With PET-OMat-S (machine-learned potential), we obtain for ThNBr in No. 129 (remark: doubtful: it relaxed to a cell whose proportions differ from the given one's by over 8%; without LO-TO splitting) a highest optical phonon frequency at Γ of 578 cm-1.
Calculations on TiCu2Ga in F-43m with SOGGA11 (remark: without LO-TO splitting) yield a highest optical phonon frequency at Γ of 252 cm-1.
Calculations on Ca2AlNbO6 in No. 87 (cell parameters taken from Sr2AlNbO6) with optPBE-vdW (remark: without LO-TO splitting) yield a highest optical phonon frequency at Γ of 764 cm-1.
Calculations on Ni4SiAs3 in No. 187 with PBEsol (remark: without LO-TO splitting) yield a highest optical phonon frequency at Γ of 324 cm-1.
With SevenNet-l3i5 (machine-learned potential), we obtain for Pb4As2ClBr in P2/m (remark: without LO-TO splitting) a highest optical phonon frequency at Γ of 135 cm-1.
With rVV10, we obtain for orthorhombic Sb2Se3 in Pnma (-2% biaxial strain in the (100) plane) (remark: without LO-TO splitting) a highest optical phonon frequency at Γ of 206 cm-1. Measurements on unstrained Sb2Se3 (orthorhombic Pbnm, Pnma) find a highest zone-centre phonon of 213.3 cm⁻¹ (single crystal, Raman spectroscopy).
With rVV10, we obtain for PbSe in No. 139 (at p = 2 GPa) (remark: without LO-TO splitting) a highest optical phonon frequency at Γ of 150 cm-1.
With vdW-DF3-opt1, we obtain for VPtGa in F-43m (remark: without LO-TO splitting) a highest optical phonon frequency at Γ of 227 cm-1.
Calculations on Sn3GeS4 in No. 6 (cell parameters taken from Sn3GeSe4) with r2SCAN+rVV10 (remark: without LO-TO splitting) yield a highest optical phonon frequency at Γ of 312 cm-1.
With PBEsol, we obtain for NaLiTeO4 in No. 82 (uniaxially strained by +2.4% along [110]) (remark: without LO-TO splitting) a highest optical phonon frequency at Γ of 768 cm-1.
With LDA, we obtain for AlB2 in No. 191 (ε = +2.4% along [11-20], all other strain components zero) (remark: doubtful; without LO-TO splitting) a highest optical phonon frequency at Γ of 974 cm-1. In the lab, unstrained AlB2 (hexagonal AlB2-type, P6/mmm) shows a highest zone-centre phonon of 980 cm⁻¹ (Raman scattering).
Calculations on LiC2S2 in C2/m with HSE06 (remark: without LO-TO splitting) yield a highest optical phonon frequency at Γ of 1527 cm-1.
Calculations on CaMgPH in No. 166 (biaxial ε_∥ = -1%, (11-20) plane) with HSE03 (remark: without LO-TO splitting) yield a highest optical phonon frequency at Γ of 1177 cm-1.
With rVV10, we obtain for black P in No. 64 (shear strain of +1.5% between the [100] and [001] directions) (remark: without LO-TO splitting) a highest optical phonon frequency at Γ of 453 cm-1. In the lab, unstrained P (orthorhombic A17 black phosphorus, Cmce) shows a highest zone-centre phonon of 467 cm⁻¹ (Raman).
Calculations on Be2Zn3CdSe2Te4 in No. 5 with PET-OMat-S (machine-learned potential) (remark: without LO-TO splitting) yield a highest optical phonon frequency at Γ of 451 cm-1.
With MACE-MPA-0 (machine-learned potential), we obtain for Zr4AuCu in No. 65 (remark: without LO-TO splitting) a highest optical phonon frequency at Γ of 201 cm-1.
Calculations on CsRbGeCl4 in No. 107 (uniaxially strained by +1% along [110]) with r2SCAN (remark: without LO-TO splitting) yield a highest optical phonon frequency at Γ of 210 cm-1.
With PET-OMat-S+D3(BJ) (machine-learned potential), we obtain for MgVO3 in No. 63 (uniaxially strained by -1% along [001]) (remark: without LO-TO splitting) a highest optical phonon frequency at Γ of 966 cm-1.
Calculations on Hf3NbCN3 in No. 71 with PET-MAD-S 1.6 (machine-learned potential) (remark: without LO-TO splitting) yield a highest optical phonon frequency at Γ of 618 cm-1.
With r2SCAN, we obtain for SnGeSeTe in No. 160 (remark: without LO-TO splitting) a highest optical phonon frequency at Γ of 178 cm-1.
With HSE06, we obtain for LaY2Cu in No. 99 (remark: without LO-TO splitting) a highest optical phonon frequency at Γ of 133 cm-1.
Calculations on InGa3P2As2 in No. 156 (at p = 4 GPa) with GFN1-xTB (tight binding) (remark: without LO-TO splitting) yield a highest optical phonon frequency at Γ of 384 cm-1.
With PET-OMat-S (machine-learned potential), we obtain for LaYGa2Zn2 in No. 164 (remark: without LO-TO splitting) a highest optical phonon frequency at Γ of 203 cm-1.
Calculations on SiP in No. 12 (uniaxially strained by +3% along [010]) with rVV10 (remark: without LO-TO splitting) yield a highest optical phonon frequency at Γ of 520 cm-1. Measurements on unstrained SiP (Cmc21) find a highest zone-centre phonon of 554 cm⁻¹ (polarised Raman).